Band gap, by material and method

Th7Rh3 (P63mc). Calculations give 0.00 eV with r2SCAN. Experiment gives 0 eV (D10_2, a metal, no gap).

UIr2 (Fd-3m). Calculations give 0.00 eV with LDA, 0.00 eV with PBE and 0.00 eV with HSE06. Measurements give 0 eV (a metal, no gap).

Li2PtO3 (C2/m). Calculations give 1.91 eV with LDA, 1.88 eV with PBE and 3.74 eV with HSE06. Measurements give 2.3 eV (UV-visible reflectance).

RuTe2 (Pa-3). Calculations give 0.74 eV with HSE06, 0.30 eV with r2SCAN and 0.00 eV with LDA. Experiment gives 0.39 eV (single crystal, optical absorption).